{"formula": "CdO", "sg": "Fm-3m", "case": "-1.6% biaxial strain in the (001) plane", "xc": "PET-OMat-S (machine-learned potential)", "V/N [Å3/atom]": 13.5, "observed": "unstrained CdO (Fm-3m): volume = 12.95 Å³/atom (diffraction)"}
{"formula": "orthorhombic MgMnO3", "sg": "Cmcm", "xc": "LDA+U", "remark": "not the ground state", "V/N [Å3/atom]": 13.2}
{"formula": "tetragonal Ba4PbO5", "sg": "I4/m", "xc": "SCAN+rVV10", "V/N [Å3/atom]": 20.2}
{"formula": "NaLiSn2Cl6", "sg": "R3", "xc": "r2SCAN meta-GGA", "V/N [Å3/atom]": 27.7}
{"formula": "Ag2ZnCl4", "sg": "Ama2", "xc": "DFT (PBEsol)", "V/N [Å3/atom]": 26.1}
{"formula": "1T-NbS2", "sg": "P-3m1", "xc": "r2SCAN+rVV10", "V/N [Å3/atom]": 19.4}
{"formula": "monoclinic MnCo4Ni", "sg": "P2/m", "xc": "r2SCAN meta-GGA", "V/N [Å3/atom]": 11.3}
{"formula": "rhombohedral MnAgCu2", "sg": "R-3m", "case": "P = 10 GPa", "xc": "DFT (PBEsol)", "V/N [Å3/atom]": 12.5}
{"formula": "tetragonal V2FeNi3", "sg": "P4/mmm", "xc": "DFT (PBEsol)", "V/N [Å3/atom]": 11.2}
{"formula": "Hg5Cu3", "sg": "P4/mmm", "xc": "r2SCAN+SOC", "V/N [Å3/atom]": 17.8}
{"formula": "Pt2In", "sg": "P63/mmc", "case": "at 15 GPa", "xc": "HSE06 hybrid DFT", "V/N [Å3/atom]": 15.8}
{"formula": "orthorhombic Ru3Ni", "sg": "Imm2", "xc": "r2SCAN+rVV10", "V/N [Å3/atom]": 12.7}
{"formula": "Ta2GaC MAX phase", "xc": "r2SCAN meta-GGA", "V/N [Å3/atom]": 14.2}
{"formula": "CO2-III", "sg": "Cmce", "case": "P = 2 GPa", "xc": "r2SCAN+D3(BJ)", "V/N [Å3/atom]": 12.2, "observed": "CO2 (Pa-3) at ambient pressure: volume = 14.82 Å³/atom (150 K, diffraction)"}
{"formula": "tetragonal MgCdO2", "sg": "P4/nmm", "xc": "DFT (PBEsol)", "V/N [Å3/atom]": 11.4}
{"formula": "tetragonal Mg2SnSiAs4", "sg": "I-4", "case": "+2% (100) biaxial strain", "xc": "DFT-LDA", "V/N [Å3/atom]": 25.1}
{"formula": "hexagonal InS", "sg": "P6_3/mmc", "xc": "DFT-LDA", "V/N [Å3/atom]": 25.0, "observed": "InS (Pnnm): volume = 23.29 Å³/atom (diffraction)"}
{"formula": "monoclinic In3PAsSb", "sg": "Pm", "case": "+2% (001) biaxial strain", "xc": "PET-OMAD-S (machine-learned potential)", "V/N [Å3/atom]": 30.0}
{"formula": "PbGe2SSe2", "sg": "Imm2", "case": "at 4 GPa", "xc": "DFT (PBEsol)", "V/N [Å3/atom]": 21.8}
{"formula": "tetragonal InGa2AlAs4", "sg": "I-4", "xc": "HSE06 hybrid DFT", "V/N [Å3/atom]": 24.1}
{"formula": "C8H7Cl4N2O2", "sg": "P21/m", "case": "at 3 GPa", "xc": "r2SCAN+D3(BJ)", "V/N [Å3/atom]": 10.3, "observed": "C8H7Cl4N2O2 (P21/m) at ambient pressure: volume = 11.99 Å³/atom (100 K, diffraction)"}
{"formula": "half-Heusler ZrNiSn", "sg": "F-43m", "xc": "DFT (PBEsol)", "V/N [Å3/atom]": 18.6, "observed": "volume = 19.04 Å³/atom (diffraction)"}
{"formula": "orthorhombic Mn2AlGaGe2", "sg": "Imma", "case": "FM ordering", "xc": "DFT (PBEsol)", "V/N [Å3/atom]": 14.4}
{"formula": "tetragonal GdVO4", "sg": "I4_1/amd", "case": "-1.5% (100) biaxial strain", "xc": "PET-OMat-S (machine-learned potential)", "V/N [Å3/atom]": 13.9, "observed": "unstrained GdVO4 (I41/amd): volume = 13.86 Å³/atom (293 K, diffraction)"}